DFT results

NiCoSi4 (space group R-3m, rhombohedral), neutral Ni-site vacancy (VNi), cell size N_atoms = 24 by PBE => electronic density of states near the Fermi level (within about 0.4 eV) 0.281 states/eV per atom
NbTiSi4 (space group F222, orthorhombic), Mn substituting for Ti (MnTi), 1 out of 6 by SevenNet-l3i5 (machine-learned potential) => ΔE_sub 1.5 eV
stishovite (SiO2) (space group P4_2/mnm, tetragonal), (110) surface plane, 11.9 Å thick layer by HSE06@PBE => ionization potential 9.3 eV [experimental value: SiO2 (amorphous): ionisation energy 9.4 eV]
Y2Ca2CAs2 (space group P-6m2, hexagonal), N substituting for C (NC), 1 out of 4 by PBEsol (remark: doubtful: the average over energy may be far from the value at the Fermi level itself, and can even change the other way) => electronic density of states near the Fermi level (within about 0.4 eV) 0.179 states/eV per atom
TaSi5Ge6 (space group P-4m2, tetragonal), neutral interstitial Ta (Ta_i), cell size N_atoms = 24 by PBEsol => maximum change in position of a host atom 0.195 Å
Sn4Pt (space group Ccce, orthorhombic), Pd substituting for Pt (PdPt), 16.7% Pd doping by PBE => ⟨dNN⟩ (dopant site, 8-fold coordination) 2.835 Å
ordered Cs2Te2.5Se0.5 (space group Cm, monoclinic) by revPBE (remark: doubtful: it includes the strain energy of another functional's geometry) => mixing energy relative to Cs2Te3 and Cs2Se3 in the Cc structure 16.90 meV/atom
WTaSi4 (space group Cmmm, orthorhombic) by MACE-MPA-0 (machine-learned potential) => V/N 14 Å3/atom
YGaAl2N4 (space group P3m1), neutral N vacancy (next to 1 Al), 32-atom cell by revPBE => net magnetic moment of the simulation cell (spin only) 1 μB, largest single-site spin moment (m_max) 0.203 μB
rock-salt AgCl (space group Fm-3m), (001) surface, 10.9 Å film by PBE => ionization potential 5.6 eV [experimental value: AgCl (Fm-3m): ionisation energy 6 eV (photoemission threshold)]
Pt2Mo (space group Immm, orthorhombic) by MEAM (force field) => V/N 15 Å3/atom [experimental value: volume 15.06 Å³/atom (diffraction)]
Mg3SSe2 (space group I-4m2, tetragonal) by SevenNet-l3i5+D3(BJ) (machine-learned potential) => V/N 25 Å3/atom